Computed values

Within DFT (PBEsol), trigonal ordered In0.5Ga0.5P in P3m1, no. 156 (under uniaxial strain of +1% in the [11-20] direction) is found to have an avg. transverse strain εT of -0.249 %.
Within r2SCAN+D3(BJ), hexagonal MoReSe4 in P-6m2, no. 187 (under 3 GPa) is found to have an atomic volume of 19.3 Å³ per atom.
Within DFT (PBEsol), cubic Al4CoNi3 in Im-3m, no. 229 (-1% biaxial strain parallel to (001)) is found to have a density of states N(E) averaged over approximately EF ± 0.2 eV of 0.560 states/eV per atom, a spin polarization around the Fermi energy of -17.47 %, a largest single-site spin moment (m_max) of 0.540 Bohr magnetons, a strain energy per atom of 0.911 meV per atom and a direction-averaged in-plane stress σip (positive for tension) of -1.343 GPa.
Experiment gives GeO2 (P42/mnm) an optical gap of 5.35 eV (rutile, direct-allowed transition). Within GW (G0W0@PBE), rutile GeO2 is found to have a calculated band-gap energy of 3.63 eV.
trigonal ordered Sc0.625Al0.375N in P3m1, no. 156 was studied in DFT (LDA), where its calculated direct gap Eg,dir equals 1.804 eV.
Within MACE-MPA-0 (machine-learned potential), trigonal AgGaO2 in P3m1, no. 156 is found to have a minimum optical phonon frequency ω_min at the Γ point (imaginary modes negative) of 14.02 cm⁻¹.
Within rev-vdW-DF2, GeBi3SbS7 in P3m1 is found to have an atomic volume of 25.1 Å³ per atom.
monoclinic Hf2PtS8Sn in P2/m, no. 10 was studied in DFT (LDA), where its calculated band-gap energy equals 0.55 eV.
Within HSE06@PBE, tetragonal Al2As4BGa in P-42m, no. 111 is found to have a calculated direct gap Eg,dir of 1.704 eV.
ZrGe2N4 in R3m (+1.5% uniaxial strain along [0001]) was studied in DFT (PBEsol), where its avg. transverse strain εT equals -0.370 %.
tetragonal AlBa2O6Ta in P4/mmm, no. 123 was studied in DFT (PBE), where its atomic volume equals 13.3 Å³ per atom.
monoclinic BaCaO6Sn2 in Pm, no. 6 was studied in MACE-MPA-0 (machine-learned potential) (remark: without LO-TO splitting), where its highest phonon wavenumber at q = 0 (without LO–TO splitting) equals 713 cm⁻¹.
Within DFT (PBEsol), cubic CuNi in Pm-3m, no. 221 (remark: doubtful) is found to have a density of states N(E) averaged over approximately EF ± 0.2 eV of 1.215 states/eV per atom and a spin polarization around the Fermi energy of -45.83 %.
monoclinic C5Mo6 in C2/m, no. 12 was studied in DFT (r2SCAN), where its density of states N(E) averaged over approximately EF ± 0.4 eV equals 0.577 states/eV per atom.
Experimentally, MnBi (P63/mmc) has a = 4.26, c = 6.08 Å (NiAs type) and a density of 9.04 g/cm³ (NiAs type). MnBi in P63/mmc was studied in DFT (PBEsol), where its lattice parameter a equals 4.217 Å, its cell parameter along the c axis equals 5.631 Å, its D_calc equals 10.11 g/cm3, its ⟨dNN⟩ equals 2.812 Å, its shortest Bi–neighbor distance in the first coordination shell equals 2.812 Å and its largest Bi–ligand distance in the first coordination shell equals 2.812 Å.
Within DFT (PBEsol), monoclinic Bi2O8WZr in C2, no. 5 is found to have a hole conductivity effective mass (directional harmonic mean) of 0.681 m0.
tetragonal O6Pb2TiZr in I4mm, no. 107 (+2% biaxial strain parallel to (001)) was studied in DFT (PBEsol) (remark: doubtful), where its conduction-band effective mass equals 0.86 m0.
tetragonal Fe6NiPt in P4/mmm, no. 123 (under uniaxial strain of +1.5% in the [110] direction) was studied in DFT (PBEsol) (remark: doubtful), where its cell parameter along the c axis equals 6.036 Å.
Measurements on NbO4Y (monoclinic fergusonite, C2/c) find a band gap of 4.55 eV (powder, UV-vis diffuse reflectance). tetragonal NbO4Y in P-4m2, no. 115 was studied in GW (G0W0@PBE), where its calculated band-gap energy equals 2.87 eV.
Within DFT (PBE), tetragonal CaF4Pb in P4/mmm, no. 123 is found to have an atomic volume of 15.9 Å³ per atom.
rhombohedral CdO3Sn in R32, no. 155 was studied in DFT (PBE), where its conduction-band effective mass equals 0.14 m0.
trigonal ordered Ge0.125Si0.875C in P3m1, no. 156 (under uniaxial strain of +2% in the [0001] direction) was studied in r2SCAN+rVV10, where its calculated direct gap Eg,dir equals 3.684 eV.
Within MACE-MPA-0+D3(BJ) (machine-learned potential), trigonal PtS4Zr in P-3m1, no. 164 is found to have an elastic stiffness c44 of 9.54 GPa and a Poisson's ratio (Hill) of 0.259.
monoclinic I8SnTi in P2, no. 3 was studied in PBE+D3(BJ), where its D_calc equals 5.143 g/cm3, its ⟨dNN⟩ equals 2.739 Å, its lattice parameter a equals 6.905 Å, its cell parameter along the b axis equals 8.246 Å, its cell parameter along the c axis equals 7.013 Å and its β (conventional cell) equals 107.2 °.
In experiments on unstrained O2Si (amorphous, fused silica), the band gap is 9.0 eV (298 K). Within HSE06@PBE, tetragonal O2Si in I4/mmm, no. 139 (+0.5% biaxial strain parallel to (001)) is found to have a calculated band-gap energy of 7.17 eV.
Ge11C in P3m1 was studied in r2SCAN+D3(BJ), where its density of states N(E) averaged over approximately EF ± 0.4 eV equals 0.064 states/eV per atom.
An ultrathin sheet of InSScTe2 (biaxially strained in plane by -1%) was studied in PET-OMat-S (machine-learned potential) (remark: without LO-TO splitting), where its highest phonon wavenumber at q = 0 (without LO–TO splitting) equals 274 cm⁻¹.
Experiment gives Ag2O (Pn-3m) a volume of 17.98 Å³/atom (diffraction). cubic Ag2O in Pn-3m, no. 224 was studied in BLYP, where its atomic volume equals 19.9 Å³ per atom.
Within PBE+D3(BJ), MoTe4Br in P-1 (at 1 GPa) is found to have a calculated direct gap Eg,dir of 0.657 eV.
Within DFT (r2SCAN), TiWCN in R3m is found to have an enthalpy of formation of -0.79 eV per atom.
Experimentally, SZn (P63mc) has a band gap of 3.85 eV (4H). Within HSE06@PBE, 4H-SZn in P63mc, no. 186 is found to have a calculated band-gap energy of 3.44 eV.
tetragonal Ba4CdO5 in I4/mmm, no. 139 was studied in WC, where its hole conductivity effective mass (directional harmonic mean) equals 1.076 m0.